* monoclinic Na2CN2 (space group C2/m): sX-LDA computed band gap E_g 3.4 eV
* tetragonal La2AsSe(0 0 1) surface (space group I41/amd), 9.1 Å film: HSE06 computed band gap E_g 0.0 eV
* monoclinic InGa4N4Sb (space group Cm): HSE06 computed band gap E_g 0.0 eV
* BaSi2, (010) film, about 8 Å thick, with Sr for the outermost Ba: SCAN+rVV10 computed band gap E_g 0.0 eV
* orthorhombic Na2PtS2(0 1 0) surface (space group Immm), 16.5 Å film: HSE06 computed band gap E_g 1.0 eV
* rhombohedral SrNi2Ge (space group R-3m): HISS computed band gap E_g 0.0 eV
* FeP4, (110)-oriented film, about 9 Å thick, with Sb for the outermost P: HSE12 computed band gap E_g 1.5 eV
* orthorhombic Ag2GeS2Se(1 1 0) surface (space group Cmc21), 18.0 Å film: HSE12s computed band gap E_g 2.0 eV
* monoclinic Tl2ZrBr6 (space group C2/m): LDA computed band gap E_g 2.3 eV
* rhombohedral TiIr2RhAl4(11-20) surface (space group R-3m), 6.4 Å film: HSE06 (remark: not the ground state) computed band gap E_g 0.0 eV
* Pd2Au8Ag, (110) film, about 8 Å thick (on the ordered crystal's own axes), with Hg for the outermost Au: HSE06 computed band gap E_g 0.0 eV
* tetragonal MoCoNi2Si5(1 0 0) surface (space group I-4m2), 5.6 Å film: HISS computed band gap E_g 0.0 eV
* monoclinic Zr5SeS3 (space group Cm): SOGGA11 computed band gap E_g 0.0 eV
* NbSn2S4Se2 (space group C2/m), sheet, 1 layer: HSE06+D3(BJ) computed band gap E_g 0.0 eV
* Al3BP3As (space group Pmm2): N12-SX computed band gap E_g 1.4 eV
* cubic HfFe5 (space group F-43m): HSE12s computed band gap E_g 0.0 eV
* tetragonal Zr2Co2Au(1 0 0) surface (space group P4/mbm), 10.3 Å film: HSE06 computed band gap E_g 0.0 eV
* rhombohedral Sc4PdNi3(10-10) surface (space group R-3m), 6.5 Å film: HSE06 computed band gap E_g 0.0 eV
* trigonal HfNbInC (space group P-3m1): HSE06 computed band gap E_g 0.0 eV
* Ta2Co3Si (space group P63/mmc), (10-10) surface, 8.3 Å film: HSE06 computed band gap E_g 0.0 eV
* monoclinic Ga2Ge2O7 (space group C2/m): HSE12 computed band gap E_g 5.0 eV
* orthorhombic YbMgGe(1 0 0) surface (space group Pnma), 3.6 Å film: HSE06 computed band gap E_g 0.6 eV
* La2Sb (space group Pnma), (001) surface, 15.7 Å film: HSE06 computed band gap E_g 0.0 eV; vs measured: bulk La2Sb (I4/mmm): band gap 0 eV (a metal, no gap)
* orthorhombic GdFeC2 (space group Amm2): HISS computed band gap E_g 0.0 eV